Simulation summary

rutile-type WO₂ (100), 7.5 Å thick film
functional: DFT (PBE)
mean distance to the nearest neighbour: 1.948 Å
distance between the film's outermost nuclei: 7.599 Å
shortest distance between two atoms: 1.896 Å

scandium aluminum oxide (ScAlO₃) (R3c)
functional: DFT (PBEsol)
elastic Debye temperature: 779.2 K

hexagonal ReB₂ (P6₃/mmc), titanium replacing rhenium, 1-in-8 replacement
functional: r2SCAN+SOC
density of states within about 0.4 eV of the Fermi level: 0.213 states/eV per atom

Ge₂SbInS₅ (P3m1), two-dimensional crystal, number of layers: 2
functional: rVV10
remark: doubtful
electron affinity: 4.80 eV

magnesium lead oxide (MgPb₃O₄) (I4mm), two-dimensional crystal, 1L nanosheet
functional: HSE06@PBE
calculated band gap: 3.72 eV

hafnium titanium oxide (HfTiO₄) (P2₁/m), (010) face, 7.7 Å thick film
functional: DFT (PBE)
remark: doubtful: it includes the strain energy of another functional's geometry
surface energy: 0.47 J/m2

NbWSe4 (P-6m2), As substituting for Se (next to 3 Nb), 1 in 16
functional: MACE-MPA-0 (machine-learned potential)
remark: doubtful: it includes the strain energy of another functional's geometry
substitution energy: 1.48 eV

Mo-Ru compound MoRu₇ (Cmm2)
functional: DFT (r2SCAN)
density of states within about 0.4 eV of the Fermi level: 0.777 states/eV per atom

SnPtSSe₃ (P3m1), neutral antisite tin on the platinum sublattice, periodic cell with 24 atoms
functional: PBE+D3(BJ)
density of states within about 0.4 eV of the Fermi level: 0.155 states/eV per atom

niobium oxide (Nb₂O₅) (Pmmn), (010) face, 19.3 Å thick film
functional: DFT (r2SCAN)
surface energy: 0.80 J/m2

anosovite-type Ta₃N₅ (001), 10.2 Å thick film
functional: HSE06@PBE
calculated smallest direct gap: 2.576 eV

hafnium titanium tin sulfide (HfTiSn₂S₈) (C2/m)
functional: DFT (r2SCAN)
remark: doubtful: it includes the strain energy of another functional's geometry
formation energy: -1.03 eV/atom

Zn2SSe (P-4m2), neutral Cu interstitial, 32-atom cell, from the pure elements
functional: DFT (LDA)
remark: doubtful: it includes the strain energy of another functional's geometry
formation energy: 2.66 eV

rock-salt CdO
functional: DFT (PBE)
volume: 13.5 Å³/atom
lab value: volume = 12.94 Å³/atom (diffraction)

gold mercury sulfide (AuHg₃S₂) (Pmma)
functional: PBE+D3(BJ)
density of states within about 0.4 eV of the Fermi level: 0.354 states/eV per atom

Ag-Al compound AgAl₅ (C2/m), (100) face, 21.2 Å thick film
functional: DFT (PBE)
work function: 4.01 eV

titanium tantalum silicide (TiTaSi₄) (F222)
functional: AM05
density of states within about 0.2 eV of the Fermi level: 0.253 states/eV per atom

indium aluminum gallium oxide (InAl₂GaO₆) (R3)
functional: PBE+D3
mean electron effective mass: 0.29 m_e

Co-Ni-Sn compound CoNiSn₄ (P4/mmm), silver replacing nickel, 1-in-4 replacement
functional: DFT (PBEsol)
substitution energy: 1.11 eV

As2Se3 (C2/m)
functional: r2SCAN+D3(BJ)
lattice constant a: 13.62 Å
lattice constant b: 3.730 Å
lattice constant c: 9.472 Å
lab value: a = 13.37, b = 3.73, c = 9.31 Å (powder, diffraction, on the paper's own axes)

TaW3Si8 (Fmmm), Al substituting for Si (next to 5 Si, 1 Ta and 4 W), 1 in 16
functional: DFT (PBE)
substitution energy: 0.27 eV

zinc-blende SnC (110), 8.9 Å thick hydrogen-passivated film
functional: PBE+D3
ionization energy: 4.52 eV

PbSi₃C₃Sn, neutral antisite tin on the lead sublattice in a sheet, periodic cell with 32 atoms
functional: DFT (r2SCAN)
remark: doubtful
density of states within about 0.4 eV of the Fermi level: 0.196 states/eV per atom

Pt-Ni compound PtNi₃, (111)-oriented film, ca. 8 Å thick, outermost platinum exchanged for aluminum
functional: DFT (PBE)
calculated band gap: 0.00 eV

Sn₅PbC₂Ge₄ (C2)
functional: DFT (PBEsol)
density: 6.341 g/cm³
mean distance to the nearest neighbour: 2.456 Å
lattice constant a: 5.764 Å
lattice constant b: 17.57 Å
lattice constant c: 5.770 Å
β of the conventional cell: 91.35 °

1T-HfS₂ (P3̄m1), two-dimensional crystal, number of layers: 4
functional: SevenNet-0+D3(BJ) (machine-learned potential)
cleavage energy: 0.44 J/m2

Y-Zr-Pt compound YZrPt₂ (Amm2), (010) face, 5.3 Å thick film
functional: DFT (PBEsol)
mean distance to the nearest neighbour: 2.734 Å
distance between the film's outermost nuclei: 3.502 Å
shortest distance between two atoms: 2.685 Å

body-centered cubic W (111), 4.6 Å thick film
functional: DFT (PBE)
remark: doubtful
density of states within about 0.2 eV of the Fermi level: 0.597 states/eV per atom

sphalerite-type CdSe (110), 6.5 Å thick film
functional: DFT (r2SCAN)
electron affinity: 4.02 eV
lab value: CdSe (P63mc): electron affinity = 4.95 eV (approximate value)

HfTiSi2 (Pmn21)
functional: DFT (PBE)
volume: 16.1 Å³/atom

pyrite-type NiS₂ (Pa3̄)
functional: DFT (r2SCAN)
remark: doubtful: it includes the strain energy of another functional's geometry
formation energy: -0.33 eV/atom
lab value: formation enthalpy = -131.4 kJ/mol (298 K)

SnSi₃Ge₄ (Cm), neutral germanium monovacancy (site 6 of 8), periodic cell with 48 atoms
functional: DFT (PBE)
remark: doubtful: the moment doesn't fit the electron count, so bands are partly filled on this k-mesh
net spin moment of the cell: 1.006 μB
largest spin moment on one atom: 0.067 μB